Calculated properties

Q: What does B1WC give for Ga4NP3 (P3m1, no. 156) (remark: doubtful: the k-mesh, or the interpolation on it, may be too coarse)?
A: The calculated VBM–CBM gap is 0.37 eV.

Q: What does revPBE0 give for ScBiS3 (R3c)?
A: The calculated VBM–CBM gap is 3.18 eV.

Task: estimate the DFT (LDA) result for FeNi5 (P4/mmm).
Answer: calculated VBM–CBM gap 0.00 eV

Q: What does hybrid DFT (HSE06) give for HfZrMn4 (F-43m) (+1% uniaxial strain along [110])?
A: The calculated VBM–CBM gap is 0.00 eV.

Q: What does hybrid DFT (HSE06) give for RbCdGaBr6 (rubidium cadmium gallium bromide) (P312, no. 149) (using the RbCdInBr6 cell parameters)?
A: The calculated VBM–CBM gap is 3.56 eV.

Task: estimate the HISS result for Pt4SiGe3 (Cm, no. 8).
Answer: calculated VBM–CBM gap 0.00 eV

Task: estimate the evGW0@r²SCAN result for AlAgSTe (I212121, no. 24).
Answer: calculated VBM–CBM gap 2.14 eV

Task: estimate the optB88-vdW result for strontium bromoiodide (Pnma, no. 62).
Answer: calculated VBM–CBM gap 3.62 eV
When it is measured, the optical gap is 5.7 eV (78 K).

Task: estimate the r²SCAN+rVV10 result for Al2B4AsP5 (Cm, no. 8).
Answer: calculated VBM–CBM gap 0.53 eV

Task: estimate the hybrid DFT (HSE06) result for ZnTa2O6 (C2/m).
Answer: calculated VBM–CBM gap 5.63 eV
In the lab, ZnTa2O6 (Pbcn) shows a band gap of 4.36 eV.

Q: What does hybrid DFT (HSE06) give for CoNiZnGe (I-4m2)?
A: The calculated VBM–CBM gap is 0.00 eV.

Task: estimate the hybrid DFT (HSE06) result for Sn5Si3 (tin silicide) (Cm, no. 8).
Answer: calculated VBM–CBM gap 0.41 eV

Task: estimate the mTASK result for LaSc2LuO6 (lanthanum scandium lutetium oxide) (P3m1, no. 156).
Answer: calculated VBM–CBM gap 4.90 eV

Q: What does hybrid DFT (HSE06) give for coesite (silicon(IV) oxide) (C2/c, no. 15) (+1.2% isotropic strain within the (100) plane)?
A: The calculated VBM–CBM gap is 7.63 eV.
When unstrained SiO2 (amorphous, fused silica) is measured, the band gap is 9.0 eV (298 K).

Q: What does HISS give for VSSe (P3m1, no. 156) (using the HfSSe cell parameters)?
A: The calculated VBM–CBM gap is 0.00 eV.

Q: What does rVV10 give for TiZr2Se3Te3 (P3m1, no. 156)?
A: The calculated VBM–CBM gap is 0.00 eV.

Q: What does B1WC give for CaGeP2O8 (C2/m) (on the lattice of SrGeP2O8)?
A: The calculated VBM–CBM gap is 5.84 eV.

Task: estimate the DFT (PBEsol) result for CdSiAsN (I212121, no. 24).
Answer: calculated VBM–CBM gap 0.00 eV

Q: What does TASK give for AlB2N3 (I-4m2, no. 119) (+2.25% isotropic strain within the (110) plane)?
A: The calculated VBM–CBM gap is 4.09 eV.

Task: estimate the LAK result for scandium oxysulphide (P-3m1, no. 164).
Answer: calculated VBM–CBM gap 2.71 eV

Q: What does hybrid DFT (HSE06) give for PbHOBr (P63mc)?
A: The calculated VBM–CBM gap is 3.91 eV.

Q: What does PBEsol+DMFT give for Sn3VS7Te (P3m1) (on the lattice of Sn3ZrS7Te)?
A: The calculated VBM–CBM gap is 0.00 eV.

Task: estimate the hybrid DFT (HSE06) result for NaH3N3C3O3Cl (R3m, no. 160) (under biaxial strain of -2.25% in the (0001) plane, other dimensions fixed).
Answer: calculated VBM–CBM gap 6.60 eV

Task: estimate the GW (G0W0 from r²SCAN) result for Rb2NaInCl4 (rubidium sodium indium chloride) (P2/m, no. 10).
Answer: calculated VBM–CBM gap 5.26 eV

Q: What does hybrid DFT (HSE06) give for Ba3FeBi2O9 (barium iron bismuth oxide) (P-3m1, no. 164) (+4.5% [11-20]/[1-100] shear strain)?
A: The calculated VBM–CBM gap is 0.00 eV.

Q: What does DD-r²SCANH give for HfSn3O8 (hafnium tin oxide) (P-4m2, no. 115) (uniaxial ε_[001] = -1.5%, ε_⊥ = 0)?
A: The calculated VBM–CBM gap is 5.39 eV.

Q: What does PBEsol+DMFT give for Heusler Co2FeGe (+1.6% uniaxial strain parallel to [111])?
A: The calculated VBM–CBM gap is 0.00 eV.

Task: estimate the WC result for Zn2CaPBr3 (Pm, no. 6).
Answer: calculated VBM–CBM gap 1.60 eV

Task: estimate the hybrid DFT (HSE06) result for AlB2-type vanadium diboride (+1.5% uniaxial strain parallel to [0001]).
Answer: calculated VBM–CBM gap 0.00 eV
When unstrained VB2 (P6/mmm) is measured, the band gap is 0 eV (a metal, no gap).

Q: What does r²SCAN+rVV10+SOC give for SrYScTe4 (strontium yttrium scandium telluride) (P2/m, no. 10) (+1.6% isotropic strain within the (001) plane)?
A: The calculated VBM–CBM gap is 0.78 eV.

Task: estimate the WC result for BaTiN2 (barium titanium nitride) (P4/nmm, no. 129).
Answer: calculated VBM–CBM gap 0.61 eV

Q: What does hybrid DFT (HSE06) give for intermetallic Ni4CuAgAl6 (C2/m, no. 12)?
A: The calculated VBM–CBM gap is 0.00 eV.